{"formula": "Nb5W3", "sg": "#155", "xc": "r2SCAN meta-GGA", "density ρ [g/cm³]": 12.00, "avg. NN distance rNN [Å]": 2.661, "cell length a [Å]": 7.432, "length of lattice vector c [Å]": 8.818, "avg. distance from W to its 12 NNs [Å]": 2.972, "avg. distance from Nb to its 12 NNs [Å]": 2.953}
{"formula": "MgZn4Se3Te2", "sg": "R3m", "xc": "HSE06 hybrid DFT", "computed smallest valence-to-conduction band gap at the same k-point [eV]": 1.557}
{"formula": "NbTi3Si2Ge2", "sg": "#6", "xc": "GGA-PBEsol", "lowest q = 0 optical phonon frequency ν_opt (minus sign if imaginary) [cm-1]": 121.3, "electron-phonon coupling strength λ": 0.329, "300 K electron mean free path [nm]": 5.719}
{"formula": "Bi4SSeTe4", "sg": "#8", "xc": "rVV10", "V/N [Å^3/atom]": 33}
{"formula": "Ga4AlN5", "sg": "I-4m2", "case": "at 8 GPa", "xc": "HSE06 hybrid DFT", "computed smallest valence-to-conduction band gap at the same k-point [eV]": 3.698, "observed": "Al0.2Ga0.8N (alloy, P63mc): band gap = 3.81 eV (film, photoluminescence peak)"}
{"formula": "CdNbCu4", "sg": "#216", "xc": "GGA-PBEsol", "remark": "without LO-TO splitting", "highest phonon wavenumber at q = 0 (without LO–TO splitting) [cm-1]": 343}
{"formula": "Y2ZrN3", "sg": "#164", "case": "pressurized to 16 GPa", "xc": "GGA-PBEsol", "density of states within about 0.2 eV of the Fermi energy [states/eV per atom]": 0.178}
{"formula": "Be3CdTe4", "sg": "#215", "xc": "HSE06 hybrid DFT", "computed smallest valence-to-conduction band gap at the same k-point [eV]": 2.617}